Li2BaGeTe4 (I-42m) / DFT-r2SCAN / net magnetization 0.00 μB per atom
tetragonal BaLi<sub>4</sub>Mg<sub>2</sub> (I4/mmm) / r²SCAN+rVV10 (remark: the magnetic order is undecided) / net magnetization 0.07 μB per atom
Sr4Zn3Ga (Pmm2) / DFT-r2SCAN / net magnetization 0.09 μB per atom
monoclinic CrTe<sub>4</sub>Zr (P2/m) / rev-vdW-DF2 (remark: the magnetic order is undecided) / net magnetization 0.42 μB per atom
tetragonal Os<sub>3</sub>Si (P4/mmm) / DFT-r2SCAN / net magnetization 0.00 μB per atom
hexagonal AlSnTi<sub>6</sub> (P-6m2) / r²SCAN+rVV10 / net magnetization 0.00 μB per atom
monoclinic CrCu<sub>8</sub>In<sub>7</sub>S<sub>8</sub>Se<sub>8</sub> (C2) / HSEsol / net magnetization 0.09 μB per atom
orthorhombic EuMgPd (Pnma) / BEEF-vdW (remark: the magnetic order is undecided) / net magnetization 2.37 μB per atom
Mg2SnSiN4 (I-42m) / DFT-HSE06 / net magnetization 0.00 μB per atom
tetragonal AlBe<sub>15</sub>Cu<sub>8</sub>Ga<sub>8</sub>Te<sub>32</sub> (P-4) / HSEsol / net magnetization 0.00 μB per atom
triclinic AgP<sub>2</sub>Se<sub>6</sub>V (P1) / r²SCAN+U+rVV10 / net magnetization 0.20 μB per atom; vs expt.: AgP2Se6V (C2): saturation moment per atom 0.15 μB (isothermal magnetization)
ScSnO2 (R-3m) / DFT-r2SCAN / net magnetization 0.00 μB per atom